{"formula": "KInS2", "sg": "I-4m2", "xc": "DFT (r2SCAN)", "cell volume per atom [Å³ per atom]": 26.1, "measured": "KInS2 (C2/c): volume 27.91 Å³/atom (diffraction)"}
{"formula": "PbCoRuO6", "sg": "P312, #149", "case": "at 6 GPa", "xc": "DFT (r2SCAN)", "cell volume per atom [Å³ per atom]": 10.8}
{"formula": "ordered Sc0.4Ga0.6N", "sg": "Imm2, #44", "xc": "DFT-PBEsol", "cell volume per atom [Å³ per atom]": 12.5}
{"formula": "PbO2", "sg": "C2/m, #12", "case": "at 3 GPa", "xc": "N12", "cell volume per atom [Å³ per atom]": 14.0, "measured": "PbO2 (P42/mnm) at ambient pressure: volume 13.87 Å³/atom (diffraction)"}
{"formula": "BiLi2NaBr6", "sg": "R-3, #148", "xc": "PET-OMat-S (machine-learned potential)", "cell volume per atom [Å³ per atom]": 30.6}
{"formula": "ordered Mg0.6Zn0.4Se", "sg": "C2/m, #12", "xc": "DFT-PBEsol", "cell volume per atom [Å³ per atom]": 19.5}
{"formula": "ordered ZrS1.75Te0.25", "sg": "R3m, #160", "xc": "DFT (r2SCAN)", "cell volume per atom [Å³ per atom]": 24.9}
{"formula": "NaO", "sg": "P6_3/mmc, #194", "xc": "DFT-PBEsol", "cell volume per atom [Å³ per atom]": 12.4, "measured": "NaO (P-62m): volume 12.48 Å³/atom (diffraction)"}
{"formula": "Pt3BaSi2", "sg": "P6/mmm, #191", "xc": "DFT (r2SCAN)", "cell volume per atom [Å³ per atom]": 18.6}
{"formula": "ordered ScZr0.75Ti0.25In", "sg": "C2/m, #12", "xc": "HISS", "cell volume per atom [Å³ per atom]": 22.3}
{"formula": "AlCuYCa", "sg": "F-43m, #216", "xc": "hybrid DFT (HSE06)", "cell volume per atom [Å³ per atom]": 23.6}
{"formula": "ZnSiO3", "sg": "R32, #155", "xc": "rigid-ion Morse (force field)", "cell volume per atom [Å³ per atom]": 9.0, "measured": "ZnSiO3 (C2/c): volume 11.05 Å³/atom (diffraction)"}
{"formula": "Mg2CdZnS4", "sg": "P-42m", "xc": "SevenNet-0 (machine-learned potential)", "cell volume per atom [Å³ per atom]": 23.1}
{"formula": "La2YMgO", "sg": "P4/mmm, #123", "xc": "MACE-MPA-0 (machine-learned potential)", "cell volume per atom [Å³ per atom]": 25.5}
{"formula": "ordered Cd0.25Zn0.5Hg0.25Se0.25Te0.75", "sg": "Cm, #8", "case": "(001) plane strained biaxially by -1%", "xc": "PET-OMAD-S+D3(BJ) (machine-learned potential)", "cell volume per atom [Å³ per atom]": 28.3}
{"formula": "TiSSe", "sg": "P2_1/m, #11", "xc": "r2SCAN+rVV10", "cell volume per atom [Å³ per atom]": 20.8}
{"formula": "VAg3Te4", "sg": "P-43m, #215", "case": "(110) plane strained biaxially by +1%", "xc": "HISS", "cell volume per atom [Å³ per atom]": 34.9}
{"formula": "Mo6B3C", "sg": "Amm2", "xc": "vdW-DF", "cell volume per atom [Å³ per atom]": 11.7}
{"formula": "Zr2PdN", "sg": "R-3m", "xc": "r2SCAN+rVV10", "cell volume per atom [Å³ per atom]": 15.7}
{"formula": "Al3InSe8", "sg": "Cm", "xc": "rVV10", "cell volume per atom [Å³ per atom]": 24.2}
{"formula": "GaMg3N3", "sg": "P4/mmm, #123", "xc": "TPSS", "cell volume per atom [Å³ per atom]": 12.0}
{"formula": "MoW2Nb3", "sg": "P2/m, #10", "case": "ε_[001] = +2.25%, uniaxial", "xc": "DFT (r2SCAN)", "cell volume per atom [Å³ per atom]": 16.9}
{"formula": "BiRb2SbO4", "sg": "C2, #5", "xc": "SevenNet-0 (machine-learned potential)", "cell volume per atom [Å³ per atom]": 22.6}
{"formula": "La3Ca3AsP2S3", "sg": "Cm, #8", "xc": "hybrid DFT (HSE06)", "cell volume per atom [Å³ per atom]": 26.2}
{"formula": "WAlSe4", "sg": "Cmmm", "xc": "hybrid DFT (HSE06)", "cell volume per atom [Å³ per atom]": 22.4}
{"formula": "IrKS2", "sg": "R-3m, #166", "xc": "r2SCAN+D3(BJ)-ATM", "cell volume per atom [Å³ per atom]": 19.7}
{"formula": "ordered Mg0.25Cd0.75O", "sg": "P-43m, #215", "case": "ε_[110] = -0.75%, uniaxial", "xc": "MACE-MPA-0+D3(BJ) (machine-learned potential)", "cell volume per atom [Å³ per atom]": 15.3}
{"formula": "ZnHf2N", "sg": "R-3m, #166", "case": "(0001) plane strained biaxially by +2.4%", "xc": "r2SCAN+D3(BJ)-ATM", "cell volume per atom [Å³ per atom]": 15.7}
{"formula": "Bi2O2Te", "sg": "I4/mmm, #139", "xc": "SevenNet-0 (machine-learned potential)", "cell volume per atom [Å³ per atom]": 20.8}
{"formula": "Ag2KPTe4", "sg": "I-42m, #121", "xc": "SevenNet-l3i5 (machine-learned potential)", "cell volume per atom [Å³ per atom]": 32.8}
{"formula": "4H-Ge", "sg": "P6_3/mmc, #194", "case": "ε_[11-20] = -2.4%, uniaxial", "xc": "hybrid DFT (HSE06)", "cell volume per atom [Å³ per atom]": 22.6, "measured": "unstrained Ge (Fd-3m): volume 22.63 Å³/atom (298 K, diffraction)"}
{"formula": "CuNbO3", "sg": "C2/m", "case": "-1% biaxial strain in the (001) plane", "xc": "hybrid DFT (HSE06)", "cell volume per atom [Å³ per atom]": 13.8, "measured": "unstrained CuNbO3 (C2/m): volume 13.54 Å³/atom (diffraction)"}